Simulation summary

According to r²SCAN+SOC, Cs2Ca2AsSb [P4mm] has an average volume per atom of 40 Å^3/atom. At the evGW0@r²SCAN level, MgCdTe2 [P-4m2] shows a computed lowest direct bandgap of 2.798 eV. According to DFT (r2SCAN), CuPSe [Pmn21, No. 31] has a frequency of the lowest Γ-point optical mode (negative values denote imaginary frequencies) of 93.33 cm⁻¹. At the SevenNet-0+D3(BJ) (machine-learned potential) level, MgAcGeBr [R-3m] shows an average volume per atom of 29 Å^3/atom. According to EAM (force field), MoNi2 [Fd-3m] has an aggregate compressional wave velocity V_P of 5.189 km/s, a polycrystalline transverse sound velocity of 2.728 km/s and a Θ_D (elastic) of 388.4 K. According to HSEsol, NiGaO3 (nickel gallium oxide) [P63/mmc, No. 194] (+1% (11-20) biaxial strain) has a largest atomic spin magnetic moment of 0.942 μB, an energy relative to the unstrained structure of -55.22 meV per atom and a half-trace of the in-plane stress tensor (compression negative) of -4.730 GPa. At the HSEsol level, the Ca-Ag-Ga compound Ca3AgGa2 [P4/mmm, No. 123] shows a computed E_gap of 0.0 eV. According to PET-MAD-S 1.6 (machine-learned potential), the Ti-Rh-Al compound Ti2RhAl5 [Cmmm, No. 65] has a bulk modulus B of 118 GPa. According to r²SCAN-L, MgTiNi2 [Fm-3m] has an average volume per atom of 13 Å^3/atom. At the evGW0@PBEsol level, LiZn2GaO4 (lithium zinc gallium oxide) [I-42m, No. 121] shows a computed lowest direct bandgap of 3.984 eV. In experiments on MoSe2 (2H, P63/mmc), the highest zone-centre phonon is 353 cm⁻¹ (few layers, film, 2 layers, 300 K, confocal Raman). According to rVV10, MoSe2 (molybdenum selenide) [P63mc, No. 186] (remark: without LO-TO splitting) has a highest optical phonon frequency at Γ of 280 cm⁻¹. According to DFT-PBEsol, ordered Cd0.25Hg0.5Zn0.25Te [R3m, No. 160] (remark: without LO-TO splitting) has a highest optical phonon frequency at Γ of 179 cm⁻¹. At the DFT (r2SCAN) level, CdS4Se2Zn5 [P3m1, No. 156] (lattice parameters set to MgZn5S4Se2 values) shows a static k value of 9. According to r²SCAN+SOC, the Al-Zr compound AlZr3 [Pmm2, No. 25] has a formation energy per atom of -0.2 eV atom⁻¹. When Al2O3 (corundum, R-3c) is measured, the highest zone-centre phonon is 751 cm⁻¹ (ceramic, Raman backscattering). At the DFT (LDA) level, Al2O3 (aluminum oxide) [P63/mmc, No. 194] (remark: without LO-TO splitting) shows a highest optical phonon frequency at Γ of 857 cm⁻¹. At the WC level, the Ta-Zn-Ga compound TaZnGa2 [P4/mmm, No. 123] shows a N(E) within ~0.2 eV of E_F of 0.492 states/eV per atom and a Fermi velocity averaged over the Fermi surface of 6.342 10⁵ m/s.